DFT results

chalcopyrite CuGaTe2 in I-42d (temperature: 300, grain: 20) was studied in Boltzmann equation in r²SCAN, where its average κL at room temperature (BTE, r2SCAN) equals 11.87 W m-1 K-1, its smallest principal value of the lattice thermal conductivity tensor at room temperature from the Boltzmann transport equation with r²SCAN equals 11.87 W m-1 K-1, its κL anisotropy (max/min) at room temperature from the r²SCAN phonon BTE equals 1.00, its r2SCAN BTE mode-averaged phonon linewidth normalized by frequency at room temperature equals 1.03 %, its relative coherence contribution to the lattice thermal conductivity at room temperature (BTE, r2SCAN) equals 1.26 % and its direction-averaged κL (r2SCAN, 300 K, 20 nm grains) equals 2.53 W m-1 K-1. When CuGaTe2 (I-42d) is measured, the thermal conductivity is 6.7 W/(m K) (300 K, less the electrons' part, lattice part).
Cd4ZnSe5 in I-4, tetragonal (temperature: 300) was studied in Boltzmann equation in r²SCAN, where its average κL at room temperature (BTE, r2SCAN) equals 5.35 W m-1 K-1, its smallest principal value of the lattice thermal conductivity tensor at room temperature from the Boltzmann transport equation with r²SCAN equals 4.63 W m-1 K-1, its κL anisotropy (max/min) at room temperature from the r²SCAN phonon BTE equals 1.24, its r2SCAN BTE mode-averaged phonon linewidth normalized by frequency at room temperature equals 2.40 % and its relative coherence contribution to the lattice thermal conductivity at room temperature (BTE, r2SCAN) equals 2.45 %.